DFT results

GeO₂ (#33), +1% uniaxial strain along [100] | r²SCAN (remark: without LO-TO splitting) | highest phonon wavenumber at q = 0 (without LO–TO splitting) 949 cm⁻¹ [observed: unstrained GeO2 (rutile, P42/mnm): highest zone-centre phonon = 870 cm⁻¹ (single crystal, B2g, Raman)]
Fe₄LaCa₃C₄ (#107), -1.5% biaxial strain in the (100) plane, other dimensions held | r²SCAN (remark: without LO-TO splitting) | highest phonon wavenumber at q = 0 (without LO–TO splitting) 639 cm⁻¹
GaBa₂O₃Cl (#129), on the lattice of Ba2InO3Cl | r²SCAN (remark: without LO-TO splitting) | highest phonon wavenumber at q = 0 (without LO–TO splitting) 635 cm⁻¹
K₂Fr₂OBr₂ (#139), on the lattice of Fr2K2OI2 | r2SCAN+D3(BJ)-ATM (remark: without LO-TO splitting) | highest phonon wavenumber at q = 0 (without LO–TO splitting) 266 cm⁻¹
AlTaW₂ (#131) | EAM (force field) (remark: without LO-TO splitting) | highest phonon wavenumber at q = 0 (without LO–TO splitting) 283 cm⁻¹
V₂TaC (#63) | SevenNet-l3i5 (machine-learned potential) (remark: without LO-TO splitting) | highest phonon wavenumber at q = 0 (without LO–TO splitting) 549 cm⁻¹
Na₂TeI₆ (#162) | MACE-MPA-0+D3(BJ) (machine-learned potential) (remark: without LO-TO splitting) | highest phonon wavenumber at q = 0 (without LO–TO splitting) 153 cm⁻¹
Al₂GaP₂Sb (#119), +1% biaxial strain in the (001) plane | r²SCAN (remark: without LO-TO splitting) | highest phonon wavenumber at q = 0 (without LO–TO splitting) 415 cm⁻¹
InCdPSe (#160) | LDA (remark: without LO-TO splitting) | highest phonon wavenumber at q = 0 (without LO–TO splitting) 312 cm⁻¹
AgSbSn (#107) | PET-MAD-S 1.6 (machine-learned potential) (remark: without LO-TO splitting) | highest phonon wavenumber at q = 0 (without LO–TO splitting) 111 cm⁻¹
Br3F (Cmc21), at 6 GPa | r2SCAN+D3(BJ) (remark: without LO-TO splitting) | highest phonon wavenumber at q = 0 (without LO–TO splitting) 378 cm⁻¹
Na₆K₃As₂P (#71), -1.5% biaxial strain in the (010) plane | PET-OMat-S (machine-learned potential) (remark: without LO-TO splitting) | highest phonon wavenumber at q = 0 (without LO–TO splitting) 200 cm⁻¹
HfWS2Se2 (C2/m), on the lattice of HfTiS2Se2 | r2SCAN+rVV10 (remark: without LO-TO splitting) | highest phonon wavenumber at q = 0 (without LO–TO splitting) 318 cm⁻¹
Hg₃Cd₃Se₂Te₄ (#8), +1.2% uniaxial strain along [010] | PBEsol (remark: without LO-TO splitting) | highest phonon wavenumber at q = 0 (without LO–TO splitting) 174 cm⁻¹
SnZnCs₂Te₄ (#121) | r²SCAN (remark: without LO-TO splitting) | highest phonon wavenumber at q = 0 (without LO–TO splitting) 199 cm⁻¹
AlGa₂InP₄ (#12) | GFN1-xTB (tight binding) (remark: without LO-TO splitting) | highest phonon wavenumber at q = 0 (without LO–TO splitting) 269 cm⁻¹
IrScSi₃ (#107), on the lattice of YIrSi3 | PBEsol (remark: without LO-TO splitting) | highest phonon wavenumber at q = 0 (without LO–TO splitting) 432 cm⁻¹
Ga₂Sr₃O₆ (#139) | r²SCAN (remark: without LO-TO splitting) | highest phonon wavenumber at q = 0 (without LO–TO splitting) 652 cm⁻¹
Ga3Al2P2Bi3 (R3m) | MACE-MPA-0 (machine-learned potential) (remark: without LO-TO splitting) | highest phonon wavenumber at q = 0 (without LO–TO splitting) 341 cm⁻¹
Sr2YAuO6 (Fm-3m), on the lattice of Ba2YAuO6 | PBEsol (remark: without LO-TO splitting) | highest phonon wavenumber at q = 0 (without LO–TO splitting) 734 cm⁻¹
B19 IrW (#51) | HSE12+SOC (remark: without LO-TO splitting) | highest phonon wavenumber at q = 0 (without LO–TO splitting) 190 cm⁻¹
Al3AsSb2 (I-4m2) | optB86b-vdW (remark: without LO-TO splitting) | highest phonon wavenumber at q = 0 (without LO–TO splitting) 347 cm⁻¹
TiZr₂HfO₈ (#121) | PBEsol (remark: without LO-TO splitting) | highest phonon wavenumber at q = 0 (without LO–TO splitting) 733 cm⁻¹
wurtzite Si₀.₅Ge₀.₅ (#186), +3.6% shear strain between [11-20] and [0001] | PBEsol (remark: without LO-TO splitting) | highest phonon wavenumber at q = 0 (without LO–TO splitting) 405 cm⁻¹ [observed: Si0.5Ge0.5 (diamond-type random alloy, Fd-3m): highest zone-centre phonon = 490 cm⁻¹ (film, 300 K, Raman scattering)]
PtCaSe₆ (#2) | r²SCAN (remark: without LO-TO splitting) | highest phonon wavenumber at q = 0 (without LO–TO splitting) 275 cm⁻¹
AgBa₂ (#139) | HSE06 (remark: without LO-TO splitting) | highest phonon wavenumber at q = 0 (without LO–TO splitting) 87 cm⁻¹
Rh₂RuCuTi₈ (#139) | r²SCAN (remark: without LO-TO splitting) | highest phonon wavenumber at q = 0 (without LO–TO splitting) 332 cm⁻¹
CuInSe₂ (#166) | PET-MAD-S 1.6 (machine-learned potential) (remark: without LO-TO splitting) | highest phonon wavenumber at q = 0 (without LO–TO splitting) 318 cm⁻¹ [observed: CuInSe2 (I-42d): highest zone-centre phonon = 212 cm⁻¹ (unpolarised far-infrared reflectivity)]
Ca2C (Fm-3m) | PBEsol (remark: without LO-TO splitting) | highest phonon wavenumber at q = 0 (without LO–TO splitting) 253 cm⁻¹
GaTi₃C (#63), -0.8% uniaxial strain along [001] | r²SCAN (remark: without LO-TO splitting) | highest phonon wavenumber at q = 0 (without LO–TO splitting) 630 cm⁻¹
WHf₃C₄ (#221) | PBEsol (remark: without LO-TO splitting) | highest phonon wavenumber at q = 0 (without LO–TO splitting) 600 cm⁻¹
ZrSc₂N₃ (#71) | SevenNet-l3i5 (machine-learned potential) (remark: without LO-TO splitting) | highest phonon wavenumber at q = 0 (without LO–TO splitting) 535 cm⁻¹